First-principles data

Compound; Symmetry; Method; Remark; Result; experiment
LaThAl2; No. 38; DFT-r2SCAN; -; "largest atomic moment 0.21 μB; magnetisation 0.12 T; size of the spin polarisation at Fermi level 38 %; lead of parallel spins over the best other order 5 meV per magnetic atom"; -
Zr13Co8Au6Sn13; R3; DFT-r2SCAN; the magnetic order is undecided; "largest atomic moment 1.85 μB; magnetisation 0.00 T; lead of parallel spins over the best other order -1 meV per magnetic atom"; -
PbFeO3; No. 99; r2SCAN+U; -; "largest atomic moment 3.75 μB; magnetisation 0.10 T; size of the spin polarisation at Fermi level 22 %; lead of parallel spins over the best other order -15.1 meV per magnetic atom"; PbFeO3 (charge-ordered orthorhombic perovskite superstructure, Cmcm): ordered moment = 3.8 μB (for Fe, 2 K, neutron powder diffraction)
Nb3Co3Be2P; P-62m; DFT-r2SCAN; -; "largest atomic moment 0.08 μB; magnetisation 0.02 T; size of the spin polarisation at Fermi level 8 %; lead of parallel spins over the best other order 0.0 meV per magnetic atom"; -
FeAu2(CN)4; C2/m; DFT-r2SCAN; -; "largest atomic moment 3.38 μB; magnetisation 0.00 T; lead of parallel spins over the best other order -73 meV per magnetic atom"; -
MgV2Se4; No. 141; DFT-r2SCAN; -; "largest atomic moment 1.87 μB; magnetisation 0.30 T; lead of parallel spins over the best other order 11 meV per magnetic atom"; -
Cu3Rh4O8; No. 166; DFT-r2SCAN; the magnetic order is undecided; "largest atomic moment 0.16 μB; magnetisation 0.06 T; size of the spin polarisation at Fermi level 70 %; lead of parallel spins over the best other order 0.0 meV per magnetic atom"; -
RhMoCl6; No. 13; r2SCAN+rVV10; -; "largest atomic moment 1.93 μB; magnetisation 0.00 T; lead of parallel spins over the best other order -78 meV per magnetic atom"; -
MnPdF4; No. 113; r2SCAN+U; -; "largest atomic moment 4.23 μB; magnetisation 0.00 T; lead of parallel spins over the best other order -7 meV per magnetic atom"; -
Mn2Co3NiGe2; No. 122; DFT-r2SCAN; -; "largest atomic moment 3.39 μB; magnetisation 1.36 T; size of the spin polarisation at Fermi level 100 %; lead of parallel spins over the best other order 187 meV per magnetic atom"; -
Ag2NiO2; No. 12; DFT-PBE; -; "largest atomic moment 0.52 μB; magnetisation 0.00 T; size of the spin polarisation at Fermi level 0.0 %; lead of parallel spins over the best other order -4 meV per magnetic atom"; -
CoFe2ReN4; No. 121; DFT-r2SCAN; -; "largest atomic moment 3.30 μB; magnetisation 1.26 T; size of the spin polarisation at Fermi level 100 %; lead of parallel spins over the best other order 16 meV per magnetic atom"; -
Ni2Hg15O3; No. 12; DFT-r2SCAN; the magnetic order is undecided; "largest atomic moment 1.40 μB; magnetisation 0.00 T; size of the spin polarisation at Fermi level 0.0 %; lead of parallel spins over the best other order -14 meV per magnetic atom"; -
Fe3O4; No. 74; r2SCANh; -; "largest atomic moment 3.77 μB; magnetisation 0.08 T; lead of parallel spins over the best other order -153 meV per magnetic atom"; "Fe3O4 (Fd-3m): ordered moment = 3.6 μB (single crystal, for Fe, 298 K, B (octahedral) site, possibly 1.2% Ti, room temperature uncertain); Fe3O4 (magnetite, Fd-3m): saturation magnetisation = 0.603 T (298 K)"
BaFeCu5As2; No. 123; r2SCAN+rVV10; -; "largest atomic moment 2.90 μB; magnetisation 0.00 T; size of the spin polarisation at Fermi level 0.0 %; lead of parallel spins over the best other order -74 meV per magnetic atom"; -
KV2H5; No. 12; DFT-r2SCAN; -; "largest atomic moment 1.62 μB; magnetisation 0.00 T; lead of parallel spins over the best other order -315 meV per magnetic atom"; -
CuFeF6; No. 102; DFT-r2SCAN; -; "largest atomic moment 3.84 μB; magnetisation 0.37 T; lead of parallel spins over the best other order 8 meV per magnetic atom"; -
K2MnBr6; I4/m; DFT-r2SCAN; -; "largest atomic moment 3.18 μB; magnetisation 0.00 T; lead of parallel spins over the best other order -2 meV per magnetic atom"; -
MoI2Cl; No. 63; r2SCAN+U; -; "largest atomic moment 2.16 μB; magnetisation 0.00 T; lead of parallel spins over the best other order -93.8 meV per magnetic atom"; -
UNI; No. 129; DFT-PBE; -; "largest atomic moment 1.57 μB; magnetisation 0.29 T; size of the spin polarisation at Fermi level 100 %; lead of parallel spins over the best other order 1 meV per magnetic atom"; -
LiMn2ScSe4; No. 14; r2SCAN+rVV10; -; "largest atomic moment 4.31 μB; magnetisation 0.00 T; lead of parallel spins over the best other order -86 meV per magnetic atom"; -
MnVO3F3; No. 146; r2SCAN+U; -; "largest atomic moment 2.51 μB; magnetisation 0.40 T; lead of parallel spins over the best other order 1 meV per magnetic atom"; -
Fe2SbAs; No. 59; DFT-r2SCAN; -; "largest atomic moment 2.45 μB; magnetisation 0.00 T; size of the spin polarisation at Fermi level 0.0 %; lead of parallel spins over the best other order -21 meV per magnetic atom"; -
LiMn2AsTe; P4/nmm; r2SCAN+rVV10; -; "largest atomic moment 4.05 μB; magnetisation 0.00 T; lead of parallel spins over the best other order -404.2 meV per magnetic atom"; -